With DFT-PBEsol, we obtain for In2Ga3PAs4 [R3m, rhombohedral] (at 6 GPa) a CBM effective mass of 0.04 m₀.

With DFT-PBEsol, we obtain for CPb3 [Pm, monoclinic] a density of states within about 0.4 eV of the Fermi energy of 0.396 states/eV per atom.

With PET-OMAD-S (machine-learned potential), we obtain for elemental selenium [Pm-3m, cubic] a mean atomic volume of 21.6 Å³/atom. In experiments on Se (P21/c), the volume is 30.13 Å³/atom (diffraction).

Calculations on gallium(III) nitride (+2% uniaxial strain along [0001], other dimensions held) with PBE+D3(BJ)+SOC yield a calculated minimum vertical band gap of 1.833 eV. When unstrained GaN (P63mc) is measured, the band gap is 3.5 eV (bulk).

Calculations on YScInN3 [P3m1, trigonal] with DFT-PBE (remark: without LO-TO splitting) yield a top zone-centre optical mode of 574 cm-1.

Calculations on Ta2NbMoCo8 [P3m1] (-1.6% uniaxial strain along [0001]) with DFT-PBEsol yield a net magnetization of 0.43 μ_B/atom.

Calculations on tungsten disulphide [P-3m1, trigonal] with PBE+D3(BJ) yield a calculated electronic band gap of 0.00 eV. When WS2 (P63/mmc) is measured, the band gap is 1.32 eV (indirect, bulk).

With DFT-PBE, we obtain for CdZn2Te3 [P3m1] (-2% uniaxial strain along [1-100]) (remark: doubtful) an average high-frequency dielectric constant of 9.156 and a long-wavelength index of refraction (isotropic average) of 3.026.

Calculations on rutile stannic oxide (+1.5% biaxial strain in the (110) plane) with GLLB-SC yield an orientationally averaged effective hole mass (harmonic average) of 1.764 m₀.

Calculations on ZrTiS4 [P-4m2, tetragonal] with DFT-PBEsol yield a mean atomic volume of 18.8 Å³/atom.

Calculations on InBP2 [P-4m2, tetragonal] with SevenNet-0 (machine-learned potential) yield a G_VRH of 15.09 GPa, a VRH Young's modulus of 42.50 GPa, an elastic modulus C11 of 110.2 GPa, an elastic modulus C12 of 34.79 GPa, an elastic modulus C13 of 86.34 GPa and an elastic modulus C33 of 145.2 GPa.

Calculations on titanium monosilicide [Cmmm, orthorhombic] (+1.6% biaxial strain in the (010) plane, other dimensions held) with DFT-PBEsol (remark: without LO-TO splitting) yield a top zone-centre optical mode of 339 cm-1.

With HSE06@PBE, we obtain for InGa3PAs3 [Pm, monoclinic] a calculated electronic band gap of 0.88 eV.

Calculations on RuFeNiAl [F-43m, cubic] (-0.8% uniaxial strain along [111]) with DFT-PBE yield a density of states within about 0.2 eV of the Fermi energy of 0.808 states/eV per atom, a Fermi-surface average of vF of 2.369 10⁵ m/s, a spin polarization around the Fermi energy of -64.00 %, a max. atomic spin moment ms of 2.916 μB, a strain energy per atom of 0.844 meV/atom and an applied uniaxial stress (σ > 0 for tension) of -2.489 GPa.

Calculations on PbSnSSe [P4/mmm, tetragonal] with DFT-PBE yield a mean atomic volume of 27.5 Å³/atom.

With DFT-PBEsol, we obtain for PtNi4Cu5 [P4/mmm, tetragonal] a max. atomic spin moment ms of 0.252 μB.

Calculations on BaBrI [F-43m, cubic] (on the lattice of BaClI) with DFT-PBEsol yield a calculated minimum vertical band gap of 3.934 eV. As measured, unstrained BaBrI (Pnma) has a band gap of 5.58 eV (measured exciton peak).

With DFT (r2SCAN), we obtain for ZnPbSe2 [P4mm, tetragonal] a mean atomic volume of 26.6 Å³/atom.

With SevenNet-l3i5+D3(BJ) (machine-learned potential), we obtain for Cu2InGaO4 [P-6m2, hexagonal] (+1.5% uniaxial strain along [0001]) a strain energy per atom of 2.815 meV/atom and an applied uniaxial stress (σ > 0 for tension) of 4.849 GPa.

With HSE03, we obtain for titania [Pnma, orthorhombic] (+2.25% shear strain between [100] and [010]) a calculated minimum vertical band gap of 4.701 eV. As measured, unstrained TiO2 (anatase, I41/amd) has a smallest direct gap of 3.98 eV (experiment quoted from earlier work).

Calculations on NiAs-type titanium monoarsenide [P6_3/mmc, hexagonal] with DFT (LDA) yield a density of states within about 0.2 eV of the Fermi energy of 0.861 states/eV per atom and a Fermi-surface average of vF of 2.558 10⁵ m/s.

With DFT-PBEsol, we obtain for wurtzite GaP [P63mc] (-1.5% biaxial strain in the (0001) plane) (remark: without LO-TO splitting) a top zone-centre optical mode of 372 cm-1. Experiment gives unstrained GaP (zinc blende, F-43m) a highest zone-centre phonon of 367 cm⁻¹ (Raman spectroscopy).

Calculations on LuYO3 [P3m1, trigonal] (at 10 GPa) with DFT-PBEsol yield a cell parameter a of 3.540 Å, a c-axis length of 5.529 Å, a mass per unit volume of 8.632 g/cm^3, a ⟨dNN⟩ of 2.191 Å and a mean distance between the lutetium site and the 7 closest atoms of 2.267 Å.

With DFT-PBE, we obtain for InPS4 [I-4] (+1% uniaxial strain along [100]) (remark: without LO-TO splitting) a top zone-centre optical mode of 526 cm-1.